[LDA] CdSnO3 [C2/m], +1% biaxial strain in the (001) plane: elastic strain energy = 1.431 meV/atom, average in-plane normal stress (+ tensile, − compressive) = 1.868 GPa
[GGA-PBEsol] Al2 As3 Ga2 Sb1 [No. 6] (remark: without LO-TO splitting): highest optical phonon frequency at Γ = 360 1/cm
[SevenNet-0 (machine-learned potential)] AgTlI2 [I4/mcm], -1% biaxial strain in the (001) plane: V/N = 35 Å^3/atom; vs experimental value: unstrained AgTlI2 (I4/mcm): volume 33.30 Å³/atom (diffraction)
[rigid-ion Morse (force field)] Ba1 Ca1 O6 Ti1 Zr1 [No. 216]: lowest zone-center optical phonon frequency (negative if imaginary) = -112.4 1/cm
[SCAN] PZT 50/50 [No. 107], -1% biaxial strain in the (001) plane: theoretical min. direct gap = 3.149 eV
[GGA-PBE] C3 N5 Nb8 [No. 47]: formation energy per atom = -0.9 eV per atom
[GGA-PBEsol] Ge1 Pd2 Si1 [No. 26], +3.6% shear strain between [001] and [100]: mean NN distance = 2.446 Å, smallest first-neighbour distance of palladium = 2.419 Å, distance from palladium to the furthest atom in its first coordination sphere = 2.923 Å
[GGA-PBEsol] As1 Mg2 O12 Sb3 [No. 35]: formation energy per atom = -1.7 eV per atom
[GGA-PBE] Ta3WC2 [P-3m1], P-3m1 order with 25% unlike pairs (remark: doubtful: it includes the strain energy of another functional's geometry): formation energy per atom = -0.5 eV per atom
[MACE-MPA-0 (machine-learned potential)] Cu2 Ga1 O4 Sc1 [No. 164]: K0 = 131 GPa
[GGA-PBEsol] rock salt ytterbium monoselenide [No. 225], +1% biaxial strain in the (001) plane: total (electronic + ionic) dielectric constant = 12
[SevenNet-l3i5 (machine-learned potential)] Cd1 Ge1 H2 O4 [No. 6], -3% biaxial strain in the (001) plane: V/N = 9 Å^3/atom
[GGA-PBE] platinum [No. 225]: electronic DOS in a window of about ±0.2 eV centered on the Fermi energy = 1.856 states/eV per atom, avg. Fermi velocity vF = 4.092 10⁵ m/s, shear modulus (VRH average) = 55.95 GPa, modulus of elasticity (Hill average) = 156.2 GPa, C11 = 307.4 GPa, C12 = 221.5 GPa; vs experimental value: shear modulus 61 GPa (polycrystal, 291 K, pure, cast), Young's modulus 171 GPa (fcc, 293 K, static), C11 346.7 GPa (fcc, 298 K), C12 250.7 GPa (single crystal, 300 K)
[r²SCAN] KCdMn2F7 [Imma]: theoretical gap between occupied and unoccupied bands at the sampled k-points (may overestimate the band gap, reported as 0 below 0.1 eV) = 1.31 eV
[rSCAN] C2 K2 Pd1 [No. 164]: V/N = 24 Å^3/atom
[LDA] Nb1 S8 Ta2 V1 [No. 47] (remark: doubtful: it includes the strain energy of another functional's geometry): formation energy per atom = -1.0 eV per atom
[r²SCAN] YInN2 [P21/m], +1.5% biaxial strain in the (010) plane: theoretical bandgap energy = 1.0 eV
[PBE+U] Fe1 O8 V2 Zn2 [No. 64]: magnetic moment per atom = 0.3 μB/atom
[r²SCAN] As1 In2 Sb1 [No. 115]: V/N = 32 Å^3/atom
[GGA-PBEsol] Co1 Ir3 Ni2 Si3 [No. 156]: formation energy per atom = -0.2 eV per atom
[GFN1-xTB (tight binding)] AlB3P4 [Imm2]: electronic DOS in a window of about ±0.2 eV centered on the Fermi energy = 0.134 states/eV per atom
[GGA-PBE] Cd1 Mg1 Se4 Zn2 [No. 111], +0.8% biaxial strain in the (110) plane (remark: doubtful): total (electronic + ionic) dielectric constant = 10
[HSE06] Ag2 H2 O1 Te1 [No. 6] (remark: doubtful: the step to a band edge, which was taken from another method's bands, may not hold here): theoretical bandgap energy = 0.7 eV
[MACE-MPA-0 (machine-learned potential)] CoF2 [P42/mnm] (remark: without LO-TO splitting): highest optical phonon frequency at Γ = 409 1/cm